First-principles data

Within SCAN, Bi2AcLi2Hg [P-3m1, No. 164] is found to have a volume of 26.7 Å³ per atom.
Cs3SbF6 [R3] was studied in SevenNet-l3i5 (machine-learned potential), where its volume equals 24.7 Å³ per atom.
Ge6Si5C5 [Cm, No. 8] (at 2 GPa) was studied in DFT (PBEsol), where its volume equals 14.3 Å³ per atom.
Within N12, ZnIr2Sc4 [R-3m, No. 166] is found to have a volume of 18.5 Å³ per atom.
Within MACE-MPA-0+D3(BJ) (machine-learned potential), Ga8Se5S3 [P3m1] is found to have a volume of 23.9 Å³ per atom.
Within PET-OMat-S (machine-learned potential), MoTiGe2Si2 [F222, No. 22] is found to have a volume of 14.7 Å³ per atom.
Within DFT (PBEsol), Al2CoAu2MnTi2 [P-4m2, No. 115] (remark: doubtful) is found to have a volume of 14.1 Å³ per atom.
Within rVV10, HfW2Se4Te2 [P3m1] is found to have a volume of 24.2 Å³ per atom.
Within PET-MAD-S 1.6+D3(BJ) (machine-learned potential), C2H5F6N2As [P21/c] is found to have a volume of 10.2 Å³ per atom.
Within DFT (PBEsol), C40 TiSi2 [P6222, No. 180] (+1% uniaxial strain along [1-100]) is found to have a volume of 13.9 Å³ per atom. Experimentally, unstrained TiSi2 (Fddd) has a volume of 14.14 Å³/atom (diffraction).
Within PET-MAD-S 1.6 (machine-learned potential), A15 V3Sn [Pm-3n] (-3.6% uniaxial strain along [111]) is found to have a volume of 14.9 Å³ per atom. Experimentally, unstrained V3Sn (Pm-3n) has a volume of 15.23 Å³/atom (diffraction).
Within WC, Si [Ia-3, No. 206] is found to have a volume of 18.1 Å³ per atom. As measured, it has a volume of 18.26 Å³/atom (diffraction).
C32H30O8S2 [P-1, No. 2] (at 1.5 GPa) was studied in PET-OMat-S+D3(BJ) (machine-learned potential), where its volume equals 8.7 Å³ per atom. As measured, C32H30O8S2 (P-1) at ambient pressure has a volume of 9.78 Å³/atom (100 K, diffraction).
In7GaP2As6 [Pmm2] (+2% biaxial strain in the (001) plane) was studied in PET-OMat-S (machine-learned potential), where its volume equals 28.6 Å³ per atom.
Ni5Co [P2/m, No. 10] (+1.5% biaxial strain in the (100) plane) was studied in SevenNet-l3i5 (machine-learned potential), where its volume equals 11.0 Å³ per atom.
PdSn4 [Ccce] was studied in DFT (r2SCAN), where its volume equals 24.2 Å³ per atom. Experiment gives it a volume of 23.55 Å³/atom (diffraction).
Al2In3N3As2 [Cm, No. 8] was studied in DFT (PBEsol), where its volume equals 17.4 Å³ per atom.
Ti6C5S [C2/m, No. 12] (at 6 GPa) was studied in DFT (r2SCAN), where its volume equals 10.7 Å³ per atom.
Within DFT (PBEsol), Mo2W3Al3 [Cmm2, No. 35] is found to have a volume of 15.4 Å³ per atom.
Within DFT (r2SCAN), GaCoGe [Pnma, No. 62] (-2.25% biaxial strain in the (001) plane) is found to have a volume of 14.0 Å³ per atom.
Within hybrid DFT (HSE06), PdTl2F3Br [Amm2, No. 38] is found to have a volume of 23.7 Å³ per atom.
Within DFT (LDA), GaAu2Fe [Fm-3m, No. 225] (remark: not the ground state) is found to have a volume of 15.0 Å³ per atom.
Within DFT (r2SCAN), Mn2Ag2NiO6 [R3, No. 146] is found to have a volume of 11.4 Å³ per atom.
NiAs-type TiTe [P63/mmc, No. 194] was studied in r2SCAN+SOC, where its volume equals 21.3 Å³ per atom. As measured, it has a volume of 20.34 Å³/atom (diffraction).
Hf4B2GeZn [P-6m2, No. 187] was studied in PBEsol+SOC, where its volume equals 16.7 Å³ per atom.
Pt3RuTi2Si4 [P-4m2, No. 115] (at 15 GPa) was studied in DFT (PBEsol), where its volume equals 14.3 Å³ per atom.
Within PET-OMat-S (machine-learned potential), Hg3Cd2Te5 [R-3m] is found to have a volume of 29.1 Å³ per atom.
Within HISS+SOC, Al4NiAgRu2 [P4mm, No. 99] is found to have a volume of 13.5 Å³ per atom.
Within DFT (PBEsol), Ga3In3NP4As [P1, No. 1] (-1.5% biaxial strain in the (010) plane) is found to have a volume of 20.8 Å³ per atom.
ordered Na0.5Li0.5BC [P-6m2, No. 187] (+3% uniaxial strain along [0001]) was studied in DFT (r2SCAN), where its volume equals 8.8 Å³ per atom.
ordered Pt2CuIn0.5Ga0.5 [P4/mmm, No. 123] was studied in BEEF-vdW, where its volume equals 15.4 Å³ per atom.
Within DFT (r2SCAN), Pd3S [Cmcm, No. 63] (-1.5% uniaxial strain along [100]) is found to have a volume of 15.8 Å³ per atom.